Comparing methods with experiment: volume

### ilmenite-type KSbO3
| source | value | notes |
|---|---|---|
| experiment | 15.11 Å³/atom | diffraction |
| GGA-PBE | 16.12 Å³/atom | calculated |
| HSE | 15.43 Å³/atom | calculated |
| GGA-PBEsol | 15.46 Å³/atom | calculated |
| LDA | 15.08 Å³/atom | calculated |
| r²SCAN | 15.39 Å³/atom | calculated |

### Sr(IO3)2 (P-1)
| source | value | notes |
|---|---|---|
| experiment | 16.06 Å³/atom | 296 K, diffraction |
| r²SCAN | 16.13 Å³/atom | calculated |

### As4Se4 (P21/c)
| source | value | notes |
|---|---|---|
| experiment | 26.61 Å³/atom | diffraction |
| experiment | 26.68 Å³/atom | diffraction |
| experiment | 26.63 Å³/atom | diffraction |
| PET-OMAD-S+D3(BJ) (machine-learned potential) | 22.39 Å³/atom | calculated |
| MACE-MPA-0+D3(BJ) (machine-learned potential) | 27.13 Å³/atom | calculated |
| rev-vdW-DF2 | 25.99 Å³/atom | calculated |
| r²SCAN+D3(BJ) | 26.79 Å³/atom | calculated |
| r²SCAN | 29.31 Å³/atom | calculated |

### Pb2Hg3CrO8 (P21/c)
| source | value | notes |
|---|---|---|
| experiment | 16.86 Å³/atom | 293 K, diffraction |
| r²SCAN+rVV10 | 16.19 Å³/atom | calculated |